Simulation summary

Formula & Space group & lab value & Theory & Remark & Heat of formation [eV/atom] \\
\hline
Al$_3$NiPtRh & P3m1, No. 156 & - & DFT (PBEsol) & - & -0.88 \\
ordered Sr$_{0.5}$Ca$_{0.5}$B$_2$C$_2$ & I422, No. 97 & - & r2SCAN meta-GGA & - & -0.44 \\
CaSc3N & Pm-3m & - & SCAN & - & -0.53 \\
Si$_2$AsN$_3$ & P2$_1$, No. 4 & - & r2SCAN meta-GGA & - & -0.14 \\
HgCd4SSe4 & Imm2 & - & r2SCAN meta-GGA & - & -0.66 \\
AgZnZr$_6$ & Pm$\bar{3}$, No. 200 & - & r2SCAN meta-GGA & - & -0.08 \\
Co$_3$N & P$\bar{6}$m2, No. 187 & Co3N (P6322): formation enthalpy 8.4 kJ/mol, or 0.0218 eV/atom (298 K) & DFT-LDA & - & -0.09 \\
VHfCa$_2$Sb$_4$ & P2/m, No. 10 & - & r2SCAN meta-GGA & - & -0.71 \\
MgBaS$_2$ & Cmcm, No. 63 & - & PET-OMat-S (machine-learned potential) & - & -1.74 \\
Ag$_2$TeF$_6$ & P$\bar{3}$1m, No. 162 & - & AM05 & - & -1.53 \\
Cs2PbH4 & I4/mmm & - & revTPSS & - & 0.00 \\
Re$_2$NiO$_8$ & P$\bar{3}$m1, No. 164 & - & r²SCAN+rVV10 & - & -1.66 \\
VLi$_3$S$_2$Se$_2$ & Cmm2, No. 35 & - & r2SCAN meta-GGA & - & -1.20 \\
HfNb2TaC4 & Pmmm & - & PET-MAD-S 1.6 (machine-learned potential) & - & -0.83 \\
ordered Cd$_{0.8}$Hg$_{0.2}$Te & Imm2, No. 44 & - & DFT (PBEsol) & - & -0.33 \\
MgAg2SiS4 & I-42m & - & r²SCAN+D3(BJ) & - & -0.82 \\
Pb$_2$C & I$\bar{4}$m2, No. 119 & - & PET-OMat-S (machine-learned potential) & - & 1.04 \\
Ta$_2$TiGe$_2$Si$_4$ & C222, No. 21 & - & r2SCAN meta-GGA & - & -0.41 \\
ordered BaSe$_{2.5}$S$_{0.5}$ & C2, No. 5 & - & DFT (PBEsol) & - & -1.01 \\
TiNbGe & P4/nmm & - & HSE06 hybrid DFT & doubtful: it includes the strain energy of another functional's geometry & -0.58 \\
Mn3Co4Sn & I4/mmm & - & r2SCAN meta-GGA & - & -0.14 \\
LiSi & P3m1, No. 156 & LiSi (I41/a): formation enthalpy -36.61 kJ/mol (powder, 298 K) & RPA@r²SCAN & - & -0.08 \\
TaYGe & P4/nmm, No. 129 & - & vdW-DF3-opt2 & - & -0.63 \\
ordered Pt$_3$Te$_{1.5}$Se$_{0.5}$ & R3, No. 146 & - & HSE06 hybrid DFT & - & -0.34 \\
V2WSi2 & P4/mbm & - & rSCAN & - & -0.39 \\
HgZn3Te2S2 & Cm & - & r²SCAN+D3(BJ) & - & -0.55 \\
AuSbSe$_2$ & R$\bar{3}$m, No. 166 & - & TPSS & doubtful: it includes the strain energy of another functional's geometry & -0.03 \\
ordered Hf$_{0.5}$Ti$_{0.5}$SeTe & P2/m, No. 10 & - & r²SCAN+rVV10 & - & -1.16 \\
Pt$_4$WHf & Pmmm, No. 47 & - & HSE06 hybrid DFT & - & -0.76 \\
ordered PbS$_{0.8}$Se$_{0.2}$ & C2/m, No. 12 & - & DFT-LDA & - & -0.59 \\
WHfSi2 & P21/m & - & r2SCAN meta-GGA & - & -0.38 \\
In$_2$Ru$_2$YC & P4/mmm, No. 123 & - & optPBE-vdW & - & -0.09 \\